Experiment gives CdGa2Se4 (I-4) a band gap of 2.43 eV (defect chalcopyrite, 298 K). We ran HSE06@PBE on defect chalcopyrite cadmium gallium selenide and found that its computed energy gap is 2.26 eV.
We ran PBEsol on ordered Hf0.25Zr0.25Ti0.5N (space group Cmmm, No. 65) (+4.5% biaxial strain in the (001) plane) and found that its computed energy gap is 0.00 eV.
When Cl6 Cu1 Rb2 Sb1 (space group P-3m1, No. 164) (at 6 GPa) is calculated with PBE, the computed energy gap is 1.70 eV.
Experiment gives HfO2 (amorphous) a band gap of 5.7 eV (electron energy loss spectroscopy). We ran GW (G0W0@PBE) on rutile hafnia (space group P42/mnm, No. 136) and found that its computed energy gap is 5.69 eV.
When Co3 Ru1 Si8 (space group R-3m, No. 166) (-1.2% biaxial strain in the (0001) plane) is calculated with PBEsol, the computed energy gap is 0.00 eV.
We ran HSE06@PBE on ordered PbHgS1.5Se0.5 (space group P3m1, No. 156) (remark: doubtful: the step to a band edge, which was taken from another method's bands, may not hold here) and found that its computed energy gap is 1.01 eV.
We ran r2SCAN on ScGe2SbSe5 (space group P3m1) and found that its computed energy gap is 0.71 eV.
Measurements on Ga1.5Al0.5O3 (alloy, monoclinic beta, C2/m) find a band gap of 5.15 eV (film, XPS energy loss onset). When ordered Ga1.5Al0.5O3 (space group Cm, No. 8) is calculated with PBE, the computed energy gap is 2.48 eV.
We ran HSE06 on Sc6InN7 (space group C2/m) and found that its computed energy gap is 1.52 eV.
When Nb1 O6 Ru1 Sr2 (space group I4/m, No. 87) (+1.5% biaxial strain in the (001) plane, other dimensions held) is calculated with HSE06, the computed energy gap is 0.00 eV.
We ran HSE06 on Co3 N1 Ru1 (space group C2, No. 5) and found that its computed energy gap is 0.00 eV.
We ran HSE06 on Al1 B1 N2 (space group P-6m2, No. 187) and found that its computed energy gap is 3.64 eV.
When Hf1 N4 Si2 (space group Pm, No. 6) (on the lattice of GeSi2N4) is calculated with HSE06@PBE, the computed energy gap is 3.41 eV.
We ran vdW-DF-C09 on Co7 Cu1 (space group P4/mmm, No. 123) and found that its computed energy gap is 0.00 eV.
We ran PBEsol on Fe1 Mg1 O4 Pb2 (space group Pmmm, No. 47) and found that its computed energy gap is 0.00 eV.
We ran LDA on Ir1 Pt1 Si2 (space group Pmn21, No. 31) (+1% uniaxial strain along [100]) and found that its computed energy gap is 0.00 eV.